{"formula": "C28H16N2", "sg": "No. 15", "case": "at p = 3 GPa", "measured": "C28H16N2 (C2/c) at ambient pressure: volume 10.38 Å³/atom (190 K, diffraction)", "xc": "vdW-DF2", "volume [Å³ per atom]": 9}
{"formula": "CuAl2AsSe2", "sg": "No. 119", "xc": "DFT-r2SCAN", "volume [Å³ per atom]": 22}
{"formula": "FePb4", "sg": "No. 124", "xc": "PET-OMat-S (machine-learned potential)", "volume [Å³ per atom]": 28}
{"formula": "V3Co", "sg": "No. 223", "xc": "MEAM (force field)", "volume [Å³ per atom]": 13}
{"formula": "ScAl2B6", "sg": "P6/mmm", "xc": "DFT (LDA)", "volume [Å³ per atom]": 9}
{"formula": "Mo3Se4Te2", "sg": "No. 156", "case": "at p = 4 GPa", "xc": "HSE06+D3", "volume [Å³ per atom]": 21}
{"formula": "Ta2WGe2", "sg": "No. 127", "xc": "PET-OMAD-S (machine-learned potential)", "volume [Å³ per atom]": 16}
{"formula": "Ti3Co2Si3", "sg": "No. 63", "case": "under uniaxial strain of +1.2% in the [010] direction", "xc": "PET-OMat-S (machine-learned potential)", "volume [Å³ per atom]": 14}
{"formula": "K2ZrF6", "sg": "No. 189", "measured": "K2ZrF6 (Cmcm): volume 14.46 Å³/atom (diffraction)", "xc": "PET-OMat-S (machine-learned potential)", "volume [Å³ per atom]": 15}
{"formula": "Mo2S2SeTe", "sg": "No. 156", "case": "-3% (0001) biaxial strain", "xc": "r2SCAN+D3(BJ)", "volume [Å³ per atom]": 19}
{"formula": "SrCaZr3O8", "sg": "Cm", "xc": "MACE-MPA-0 (machine-learned potential)", "volume [Å³ per atom]": 15}
{"formula": "Cu2ZnSnSSe3", "sg": "No. 1", "xc": "PET-MAD-S 1.6+D3(BJ) (machine-learned potential)", "volume [Å³ per atom]": 22}
{"formula": "Cu2CrGeSe4", "sg": "No. 121", "case": "+3% (001) biaxial strain", "xc": "DFT-PBEsol", "volume [Å³ per atom]": 22}
{"formula": "CoNi3GeSi3", "sg": "Pm", "xc": "DFT-PBEsol", "volume [Å³ per atom]": 12}
{"formula": "Zr2PdSi2", "sg": "No. 12", "xc": "DFT-r2SCAN", "volume [Å³ per atom]": 17}
{"formula": "Ba3SrMg2Si4O14", "sg": "No. 8", "xc": "rigid-ion Morse (force field)", "volume [Å³ per atom]": 15}